First-principles data

In experiments on Ni (Fm-3m), the volume is 10.94 Å³/atom (diffraction). At the r2SCAN level, fcc Ni (non-spin-polarized) shows an atomic volume of 10 Å^3/atom.
According to r2SCAN, the (111) facet of Ta2BC (Cmcm) has a surface energy σ of 2.3 J/m².
As measured, GaFeO3 (rhombohedral, R3c) has a band gap of 2.26 eV (film, nanostructure, UV-vis absorption). According to HSE06, LiNbO3-type GaFeO3 has a calculated minimum direct band gap of 3.84 eV.
At the r2SCAN+DMFT at 600 K with a fixed double counting, paramagnetic level, Sn6Mn6Zr (P6/mmm) shows a DMFT-calculated electronic gap of the paramagnet of 0.0 eV, a max. local √⟨m_z²⟩ (DMFT) of 3.22 Bohr magnetons and a largest PM-state long-lived site magnetic moment along one axis calculated with DMFT of 2.86 Bohr magnetons.
At the HSE06 level, Al3YN4 (Cm) shows a calculated VBM–CBM gap of 3.7 eV.
At the r2SCAN level, GaIn3O6 (Ia-3) shows a crystallographic density D_x of 6.91 g/cc, an energy above the convex hull of competing phases of 39 meV atom⁻¹ and a cohesive energy per atom of 4.58 eV per atom.
At the r2SCAN+U level, PrMnO4 (I41/amd) (remark: 4f moments left out) shows a maximum on-site magnetic moment of 1.53 Bohr magnetons, a spontaneous magnetization of 0.00 T and an energy advantage of parallel spin alignment over the best alternative arrangement of -5 meV per magnetic atom.
At the the RPA on the spins' coupling (on r2SCAN+U's orbitals) level, V2HfO6 (C2/m) (remark: too small to rank the orders) shows a RPA energy difference ΔE = E(AFM) − E(FM) of -1 meV per magnetic atom.
According to HSE06, RbSbO2 (C2/c) has a calculated minimum direct band gap of 3.23 eV.
As measured, Ta0.5W0.5B (alloy, Cmcm) has a bulk modulus of 337 GPa (radial X-ray diffraction in a diamond-anvil cell). According to a learned potential, Reuss's bound at 300 K, on a structure that the potential relaxed and DFT didn't, WTaB2 (Amm2) has a K_R (300 K, MLIP) of 315.0 GPa.
At the HSE06 level, Fe2P2O7 (P21/c) shows a maximum on-site magnetic moment of 3.41 Bohr magnetons, a spontaneous magnetization of 0.00 T and an energy advantage of parallel spin alignment over the best alternative arrangement of -3 meV per magnetic atom.
According to r2SCAN, Cu6Sr2As5 (I4/mmm) has a crystallographic density D_x of 6.68 g/cc, an energy above the convex hull of competing phases of 13 meV atom⁻¹, a cohesive energy per atom of 3.64 eV per atom and a DOS at E_F of 0.24 per eV per atom.